| Formula | Symmetry | Functional | Result | expt. |
|---|---|---|---|---|
| Th3P4-type Nd3Te4 | - | PBE | formation energy per atom -1.43 eV per atom | - |
| pentavanadium trisilicide | I4/mcm, no. 140 | revPBE+D3 | unit cell dimension a 9.211 Å; unit cell dimension c 4.616 Å | a = 9.431, c = 4.756 Å (tetragonal) |
| B2 HfRu | Pm-3m, no. 221 | HSE06 | formation energy per atom -1.02 eV per atom | formation enthalpy = -183.6 kJ/mol, or -0.9514 eV/atom (calorimetry) |
| BaIrO3 | Pm-3m | PBE0 | formation energy per atom -1.52 eV per atom | - |